With N12, we obtain for Nb10Mo (C2/m) a D(E) averaged from about 0.4 eV below to about 0.4 eV above EF of 1.335 states/eV per atom. Calculations on trigonal strontium silver zinc antimonide Sr3Ag2Zn2Sb4 (No. 164) with DFT-r2SCAN yield an atomic volume of 28.2 Å3/atom. With DFT-r2SCAN, we obtain for tetragonal intermetallic Ag7Cu2 (No. 139) a heat of formation of 0.05 eV/atom. Calculations on BaPbHgO2Cl2 (Cm) (on the lattice of BaPbHgO2Br2) with HLE17 yield an average electron effective mass of 1.16 m0. With DFT-PBEsol, we obtain for tetragonal magnesium copper hafnium telluride MgCu2HfTe4 (No. 121) (remark: doubtful) an ε(0) of 12.4. When unstrained PdSn3 (Cmce) is measured, the volume is 22.45 Å³/atom (diffraction). With DFT-r2SCAN, we obtain for orthorhombic intermetallic PdSn3 (No. 64) (+1% biaxial strain in the (001) plane) an atomic volume of 23.3 Å3/atom. With DFT-r2SCAN, we obtain for trigonal calcium strontium niobium oxide Ca3SrNb2O9 (No. 164) (remark: doubtful) a harmonic average of the effective mass of holes over crystal directions of 1.896 m0. With BLYP, we obtain for orthorhombic intermetallic Co5CuAl6 (No. 65) a D(E) averaged from about 0.4 eV below to about 0.4 eV above EF of 0.527 states/eV per atom, a spin polarization near EF of 8.22 % and a max. atomic spin moment ms of 0.272 Bohr magnetons.